Ca₃InN (Pm-3m, cubic) | DFT (r2SCAN) | cell volume per atom: 23.9 Å³ per atom
Cl₇I₅Sn₆ (Pmn2₁, orthorhombic) | rev-vdW-DF2 | cell volume per atom: 30.8 Å³ per atom
B₇BeOs₃V (P6₃mc, hexagonal) | DFT (r2SCAN) | calculated E_g: 0.00 eV
CsPdTe (Pnma, orthorhombic) | DFT (PBEsol) | ΔH_f: -0.65 eV atom⁻¹
antimony(III) oxide fluoride (P2₁/c, monoclinic), gap: HSE06, wavelength: 193, period: 100, width: 30, height: 150 | r2SCAN with the gap of HSE06, with independent particles | index of refraction of the film at 193 nm: 2.31 | extinction coefficient k of the film at 193 nm: 0.85
nitrosyl tetrafluoroborate (Pnma, orthorhombic) | hybrid DFT (HSE06) | calculated E_g: 5.22 eV
copper(II) gallate (I4₁/amd, tetragonal) | r2SCAN+U | ΔH_f: -1.74 eV atom⁻¹; vs expt.: CuGa2O4 (Fd-3m): formation enthalpy = -1228 kJ/mol (298 K)
FeGe₂NiV₂ (P-4m2, tetragonal) | hybrid DFT (HSE06) | calculated E_g (direct): 1.40 eV
NZn₃Zr₃ (Fd-3m, cubic), (211) slab | DFT (r2SCAN) | surface energy: 1.89 J/m²
BeCu₂SnTe₄ (I-4, tetragonal) | r2SCAN+rVV10 | phononic thermal conductivity κ_ph parallel to the crystallographic a axis at 300 K from the BTE at the r2SCAN level: 9.79 W/(m·K) | b-axis lattice thermal conductivity at 300 K from the Boltzmann transport equation with r2SCAN: 9.79 W/(m·K) | κ_L,c(300 K) from DFT (r2SCAN) + phonon BTE: 8.34 W/(m·K) | mean free path above which phonons carry half of the heat at 300 K (Boltzmann transport, r²SCAN): 130.7 nm | directionally averaged lattice thermal conductivity κ_l at 300 K for a monoisotopic composition (Peierls–Boltzmann equation, r2SCAN): 9.56 W/(m·K) | r2SCAN BTE 4ph share of heat-carrying phonon scattering at T = 300 K: 14.1 %
AcLa₂Po₃ (Immm, orthorhombic) | DFT (r2SCAN) | ρ: 8.26 g/cc | formation energy ΔE_cp relative to the most competing phases: 2 meV/atom | cohesion energy: 4.44 eV atom⁻¹ | DOS at the Fermi level: 0.75 per eV per atom
orthorhombic-I zirconium oxide (Pbca, orthorhombic) | DFT (r2SCAN) | cell volume per atom: 11.3 Å³ per atom; vs expt.: ZrO2 (P21/c): volume = 11.72 Å³/atom (diffraction)
AgMgSb₂Tm (P3m1, trigonal) | r2SCAN+rVV10 | ρ: 7.07 g/cc | formation energy ΔE_cp relative to the most competing phases: 30 meV/atom
CuBe2CoO4 (P-3m1), temperature: 300 | hybrid DFT (HSE06) | κ_L,c (300 K, BTE, HSE06): 62.68 W/(m·K)
F₄OTa₂ (Im-3m, cubic) | DFT (r2SCAN) | ρ: 8.65 g/cc | formation energy ΔE_cp relative to the most competing phases: 272 meV/atom | cohesion energy: 5.95 eV atom⁻¹ | DOS at the Fermi level: 0.31 per eV per atom
Sb₂Zn (P2₁/c, monoclinic), temperature: 300 | DFT (r2SCAN) | lattice contribution to the thermal conductivity at 300 K, maximized over direction (Boltzmann equation, r2SCAN functional): 8.56 W/(m·K) | directionally averaged lattice thermal conductivity κ_l at 300 K for a monoisotopic composition (Peierls–Boltzmann equation, r2SCAN): 6.72 W/(m·K) | r2SCAN BTE 4ph share of heat-carrying phonon scattering at T = 300 K: 10.5 % | mean free path above which phonons carry half of the heat at 300 K (Boltzmann transport, r²SCAN): 146.4 nm | phononic thermal conductivity κ_ph parallel to the crystallographic a axis at 300 K from the BTE at the r2SCAN level: 5.77 W/(m·K) | b-axis lattice thermal conductivity at 300 K from the Boltzmann transport equation with r2SCAN: 5.78 W/(m·K)
CsHgSb (Pbca) | DFT (r2SCAN) | ρ: 6.29 g/cc | formation energy ΔE_cp relative to the most competing phases: 66 meV/atom | cohesion energy: 1.65 eV atom⁻¹
Mo2Tc5Ge2 (I4/mmm) | DFT (r2SCAN) | incompressibility: 272 GPa
BHN (P2₁/c, monoclinic) | r2SCAN+rVV10 | ΔH_f: -0.84 eV atom⁻¹
platinum monosulfide (P4₂/m, tetragonal), (352) slab | DFT (r2SCAN) | surface energy: 1.11 J/m²
LaLiMg₂ (P4₂/mmc, tetragonal), (111) slab | DFT (r2SCAN) | work function φ: 3.00 eV
NiAs-type vanadium monotelluride | DFT (r2SCAN) | highest magnetic moment on any atom: 2.54 Bohr magnetons | net magnetization: 0.00 T | magnetic energy difference ΔE = E_other − E_FM (lowest-energy other order): -151 meV per magnetic atom
AuCd₂GaTe₄ (I-4, tetragonal), temperature: 600, bands: hse06, carriers: holes, doping: 19 | strained cells' stresses (r2SCAN+rVV10) | longitudinal modulus used as AMSET input: 70 GPa
BaCdHgSb₂ (Pnma, orthorhombic), temperature: 600, bands: hse06, carriers: electrons, doping: 19 | r2SCAN's bands fitted to HSE06's (with spin-orbit coupling) | input bandgap (HSE06+SOC): 0.18 eV
SmNiP (P63/mmc) | DFT (r2SCAN) | elastic shear modulus: 62 GPa | elastic modulus: 159 GPa
I₂OTh (P6₃/mmc, hexagonal) | the Bethe-Salpeter equation (on r2SCAN's bands) | Bethe-Salpeter binding energy E_b of the first singlet exciton: 0.206 eV | singlet–triplet energy gap ΔE_ST: 9.6 meV | lowest bright exciton oscillator strength for optimally polarised light: 0.2 per nm³ | total oscillator strength of the first bright excitonic transition: 0.16 per nm³ | energy of the first non-dark singlet exciton relative to the lowest singlet: 0.000 meV | splitting between the lowest singlet and the lowest bright exciton: 0.000 meV
N₄Sc₃Zr (Pm-3m, cubic) | phonons alone in r2SCAN, at 300 K | electron mean free path λ at 300 K (r2SCAN): 16.4 nm
Al₃GaN₄ (P6₃mc, hexagonal) | hybrid DFT (HSE06) | ΔH_f: -1.27 eV atom⁻¹
TaON (Pbca), wavelength: 193 | HSE06 with independent particles | α at 193 nm based on the HSE06 electronic structure: 114.19 per μm | ε_∞ (HSE06-IPA): 6.22 | Abbe value based on the HSE06 electronic structure: 17.0
AgAsCa₂Ge₂O₁₂Sc₂ (I4₁/acd, tetragonal), temperature: 300 | DFT (r2SCAN) | lattice thermal conductivity along the most conductive direction at 300 K (r2SCAN): 2.68 W/(m·K) | directionally averaged lattice thermal conductivity κ_l at 300 K for a monoisotopic composition (Peierls–Boltzmann equation, r2SCAN): 2.44 W/(m·K) | r2SCAN BTE 4ph share of heat-carrying phonon scattering at T = 300 K: 7.8 % | mean free path above which phonons carry half of the heat at 300 K (Boltzmann transport, r²SCAN): 13.2 nm | phononic thermal conductivity κ_ph parallel to the crystallographic a axis at 300 K from the BTE at the r2SCAN level: 2.31 W/(m·K) | b-axis lattice thermal conductivity at 300 K from the Boltzmann transport equation with r2SCAN: 2.31 W/(m·K)
cesium trichlorostannate (I23, cubic) | r2SCAN+rVV10 | total magnetic moment per atom: 0.00 Bohr magnetons per atom
Li13Mg3Pd5Ge5Te3 (R3m) | r2SCAN+rVV10, from the optical spectrum | Drude plasma frequency: 3.73 eV